DFT results

Calculations on CuAu-ordered InGaP2 in P-4m2 (-1% biaxial strain in the (001) plane) with GGA-PBE yield a hole mass (harmonic mean over directions) of 0.174 m_e. With GGA-PBEsol, we obtain for YScGaN3 in P3m1 (-1.5% biaxial strain in the (0001) plane) a hole mass (harmonic mean over directions) of 0.596 m_e, a shear modulus (Hill average) of 95.29 GPa, a Young's modulus (Hill average) of 249.1 GPa, an elastic constant C11 of 382.9 GPa and an elastic constant C12 of 157.3 GPa. With GGA-PBEsol, we obtain for tetragonal AgGaS2 a hole mass (harmonic mean over directions) of 0.350 m_e, a shear modulus (Hill average) of 21.90 GPa, a Young's modulus (Hill average) of 59.69 GPa, an elastic constant C11 of 94.18 GPa, an elastic constant C12 of 65.12 GPa and an elastic constant C13 of 62.64 GPa. As measured, AgGaS2 (I-42d) has a shear modulus of 19 GPa, a Young's modulus of 52 GPa, a C11 of 87.9 GPa (chalcopyrite, Brillouin scattering), a C12 of 58.4 GPa (tetragonal, single crystal, 298 K) and a C13 of 59.2 GPa (chalcopyrite, Brillouin scattering). Calculations on soda niter (NaNO3) (at 5 GPa) with r²SCAN (remark: doubtful) yield a hole mass (harmonic mean over directions) of 6.347 m_e. Calculations on HfSiC2 in P3m1 with TPSS yield a hole mass (harmonic mean over directions) of 0.900 m_e. With LDA, we obtain for Zn2SeTe in P-4m2 (+3% strain applied along the [001] axis) a hole mass (harmonic mean over directions) of 0.178 m_e, an energy relative to the unstrained cell of 3.411 meV/atom and a uniaxial stress, positive in tension of 1.579 GPa. With GGA-PBEsol, we obtain for PbTiO3 in P4mm (at 4 GPa) a hole mass (harmonic mean over directions) of 0.433 m_e, a shear modulus (Hill average) of 70.85 GPa, a Young's modulus (Hill average) of 182.7 GPa, an elastic constant C11 of 308.6 GPa and an elastic constant C12 of 126.8 GPa. Experimentally, PbTiO3 (P4mm) at ambient pressure has a Young's modulus of 81 GPa (298 K) and a C11 of 235 GPa (single crystal, Brillouin scattering). Experimentally, PbTiO3 (perovskite, P4mm) at ambient pressure has a C12 of 97 GPa (300 K, Brillouin scattering). With LDA, we obtain for AlBPSb in P3m1 a hole mass (harmonic mean over directions) of 0.278 m_e.